Computed values

PBEsol predicts that the (100) surface of AgInSe2 [P4/nmm] (7.9 Å film) has an electron affinity of 4.53 eV.
PBE gives a (010) slab of MoWNb [Fmm2] (11.3 Å film) (remark: doubtful: it includes the strain energy of another functional's geometry) a surface energy of 2.81 J/m².
PBEsol gives CoTiSi [Pnma] a volume of 12.6 Å³ per atom.
MACE-MPA-0 (machine-learned potential) predicts that SbTaO$_{4}$ [Pc] has an elastic Debye temperature of 342.0 K.
PBE predicts that AlScO$_{3}$ [R$\bar{3}$] (remark: without LO-TO splitting) has a highest zone-center phonon of 676 cm⁻¹.
GFN1-xTB (tight binding) predicts that As substituting for S (site 1 of 6) in TaMo3S6Se2 [Pm] (8.33% As) has a density of states within about 0.4 eV of the Fermi level of 0.313 states/eV per atom.
HSE06 gives a (100) film of RuWO$_{4}$ (about 10 Å thick ({110} on the underlying tetragonal axes)) (remark: doubtful: this k-mesh is coarse for a metal) a work function of 6.16 eV.
r2SCAN gives CaLiH$_{3}$ [Pm$\bar{3}$m] an electron effective mass of 0.48 electron masses.
r²SCAN+rVV10 gives a sheet of GeBi$_{2}$Te$_{4}$ [R3m] (1 layer) (remark: doubtful) an electron affinity of 4.77 eV.
HSE06 gives ZnCdTe2 [P-4m2] a calculated band gap of 1.86 eV.
r2SCAN predicts that a (110) slab of B2 TiRu (10.9 Å film) has a work function of 4.57 eV.
HSE06+D3(BJ) gives ordered In$_{0.75}$Ga$_{0.25}$Sb [P$\bar{4}$3m] (remark: doubtful: it includes the strain energy of another functional's geometry) an energy of mixing from InSb and GaSb in the F-43m structure of 10.80 meV/atom.
PBE predicts that HfFePb [P-62m] has a magnetic moment of 0.42 μB per atom.
HSE06 gives a (100) slab of Ca$_{4}$AsSbO [I4mm] (11.4 Å film) (remark: doubtful: the step to a band edge, which was taken from another method's bands, may not hold here) a calculated band gap of 0.00 eV.
Measurements on Si (Fd-3m) find a volume of 20.02 Å³/atom (298 K, diffraction). PET-OMat-S (machine-learned potential) gives Si-XII a volume of 18.2 Å³ per atom.
Measurements on BP (F-43m) find a smallest direct gap of 4.25 eV (film, photo- and electroreflectance). PBEsol predicts that a (110) slab of zinc-blende BP [F$\bar{4}$3m] (9.6 Å film) has a calculated smallest direct gap of 1.450 eV.
HSE03 predicts that SnTi$_{3}$O$_{8}$ [R$\bar{3}$] (remark: doubtful: it includes the strain energy of another functional's geometry) has an energy of mixing from SnO2 and TiO2 in the Pa-3 structure of 4.612 meV/atom.
PBEsol+D3 predicts that a (11$\bar{2}$0) slab of ordered In$_{0.5}$Ga$_{0.5}$Sb [P3m1] (9.1 Å film) has an ionization energy of 4.82 eV.
Experimentally, FeNi (alloy, Fm-3m) has an ordered moment of 2.6 μB (for Fe, neutron diffuse scattering). PBEsol gives FeNi [R$\bar{3}$m] a density of states within about 0.2 eV of the Fermi level of 0.894 states/eV per atom, a mean Fermi velocity of 3.536 10⁵ m/s, a spin polarisation near the Fermi level of -48.02 % and a largest spin moment on one atom of 2.431 μB.
PBE+D3(BJ) gives a sheet of 3R-MoSe$_{2}$ (3 layers) (remark: doubtful) an electron affinity of 4.07 eV.
LDA gives a (100) slab of PdPtGeSi [Pmn2$_{1}$] (7.1 Å film) a density of states within about 0.2 eV of the Fermi level of 0.399 states/eV per atom.
SevenNet-0 (machine-learned potential) gives AlLiNa$_{2}$F$_{6}$ [Fm$\bar{3}$m] a longitudinal speed of sound in a polycrystal of 5.773 km/s, a transverse speed of sound in a polycrystal of 3.280 km/s and an elastic Debye temperature of 484.1 K.
PBE predicts that a (111) slab of vacancy-ordered double perovskite PtK$_{2}$Br$_{6}$ (6.1 Å film) has a mean distance to the nearest neighbour of 2.709 Å, a distance between the film's outermost nuclei of 2.917 Å and a shortest distance between two atoms of 2.507 Å.
PBEsol predicts that ordered NiSi$_{0.25}$Ge$_{0.75}$ [P2$_{1}$/m] has a formation energy of -0.42 eV per atom.